Compound & Symmetry & experiment & Theory & Mean atomic volume [Å³ per atom] \\
\hline
Cu$_2$SrO$_2$ & No. 141 & - & DFT (PBEsol) & 14 \\
MgSnB$_2$O$_6$ & No. 148 & volume 9.55 Å³/atom (diffraction) & r2SCAN+U & 10 \\
Ba$_{16}$Te$_7$SeO$_{40}$ & No. 2 & - & r2SCANh & 16 \\
HgBi$_8$Ge$_7$Se$_{20}$ & No. 156 & - & r2SCAN+rVV10 & 26 \\